First-principles data

Q: What does PET-OMat-S (machine-learned potential) give for cubic In₂Sn [Fm-3m]?
A: The volume is 32 Å³ per atom.

Task: estimate the PET-OMAD-S+D3(BJ) (machine-learned potential) result for monoclinic ordered MoS₀.₇₅Se₁.₂₅ [Pm] ([100] axis strained by +1%, remaining dimensions unchanged).
Answer: energy relative to the unstrained cell 1.131 meV/atom and uniaxial stress, positive in tension 2.007 GPa

Q: What does DFT (PBE) give for antiperovskite Ca₃SnO (+0.75% [001] uniaxial strain)?
A: The volume is 23 Å³ per atom.
As measured, unstrained Ca3SnO (Pm-3m) has a volume of 22.59 Å³/atom (diffraction).

Q: What does EAM (force field) give for Ti3TaCo12 [R-3m] (-1.2% biaxial strain in the (0001) plane)?
A: The energy relative to the unstrained cell is 3.839 meV/atom and the mean in-plane stress, positive in tension is -4.192 GPa.

Task: estimate the DFT (PBEsol) result for tetragonal ordered GaP₀.₂₅As₀.₇₅ [P-4m2] (in the Al₄PAs₃ lattice).
Answer: mean distance to the nearest neighbour 2.429 Å and mean distance from the Ga site to its 4 nearest neighbours 2.437 Å

Q: What does RPBE give for trigonal Ta₂WC₃ [P-3m1]?
A: The computed band gap is 0.0 eV.

Task: estimate the DFT (PBEsol) result for trigonal In₅AlSb₆ [P3m1] (in the Ga₅AlSb₆ lattice).
Answer: computed band gap 0.6 eV

Task: estimate the r2SCAN meta-GGA result for rhombohedral ordered CoGe₀.₂₅Si₀.₇₅ [R3] (+2% [11-20] uniaxial strain).
Answer: volume 11 Å³ per atom

Task: estimate the r2SCAN meta-GGA result for monoclinic InGa₃Al₂N₆ [Cm] (biaxial ε_∥ = -1%, (001) plane).
Answer: volume 12 Å³ per atom

Q: What does PET-MAD-S 1.6+D3(BJ) (machine-learned potential) give for orthorhombic GeSi₂O₆ [C222]?
A: The volume is 14 Å³ per atom.

Q: What does HSE06 hybrid DFT give for trigonal In₂GaAs₃ [P3m1]?
A: The computed smallest direct gap is 0.429 eV.

Task: estimate the HSEsol result for a sheet of SnMgO2 (-1.5% uniaxial strain along a shortest lattice vector) (remark: doubtful).
Answer: electron affinity 1.1 eV